Simulation summary

DFT (r2SCAN) run on Na₂CoFe₂O₅ in #7 finished: ΔHf = -1.6 eV atom⁻¹
DFT (PBE) run on Cs2KTaS4 in I-42m finished: computed Eg (direct) = 2.63 eV
hybrid DFT (HSE06) run on CsHoS₂ in #194 (remark: 4f levels left out) finished: computed Eg (direct) = 3.68 eV
DFT (PBE) run on TmNi₄In in #216 finished: volume = 14 Å3/atom [experiment: volume 14.25 Å³/atom (diffraction)]
DFT (r2SCAN) run on CuNi(TeO₃)₂ in #11 finished: largest site-resolved magnetic moment = 1.61 Bohr magnetons, Js = 0.00 T, energy of the lowest non-ferromagnetic order relative to the ferromagnetic state = -18.5 meV per magnetic atom
r2SCAN+rVV10 run on B2SeS2 in Cm finished: net spin moment = 0.0 μB per atom
DFT (PBE) run on Li₆PtS₂ in #71 finished: mass density = 3.42 g cm⁻³, formation energy ΔEcp relative to the most competing phases = 127 meV per atom, cohesive energy Ec = 3.33 eV atom⁻¹
DFT (r2SCAN) run on Zn₃Si₂S₇ in #1 finished: volume = 21 Å3/atom
hybrid DFT (HSE06) run on Li2Pt(OH)6 in P312 finished: computed Eg (direct) = 4.05 eV
DFT (r2SCAN) run on LiNdS₂ in #6 (remark: 4f moments left out) finished: net spin moment = 0.0 μB per atom
r2SCAN+U run on MgFe3O2(PO4)2 in P21/c finished: net spin moment = 0.0 μB per atom
DFT (r2SCAN) run on VO(AsO4) in P4/n, metal: Li, role: cathode finished: average discharge voltage to a 1.5 V cutoff vs. Li metal = 3.08 V, capacity for lithium uptake on discharge to 1.5 V = 488 mAh/g, volume change on Li uptake down to 1.5 V = 46 %